First-principles data

1. rhombohedral YIn3GaN5 (R3m, No. 160): PET-OMat-S (machine-learned potential) VRH shear modulus G 45.56 GPa, Hill-averaged Young's modulus 121.3 GPa, stiffness matrix element C11 199.0 GPa, stiffness matrix element C12 83.83 GPa, stiffness matrix element C13 68.58 GPa, stiffness matrix element C33 237.5 GPa
2. 1T-VTe2 (P-3m1, No. 164), biaxially strained by -1.5% in the (0001) plane: HSE12s computed bandgap 0.00 eV
3. triclinic In2SnS5 (P1, No. 1): mBJ CBM effective mass 0.47 m0
4. BaS2 (Immm), +1.2% biaxial strain in the (010) plane: MACE-MPA-0+D3(BJ) (machine-learned potential) (remark: without LO-TO splitting) ω_max(Γ) 454 cm-1 [observed: BaS2 (C2/c): highest zone-centre phonon 474 cm⁻¹ (nanostructure, Raman)]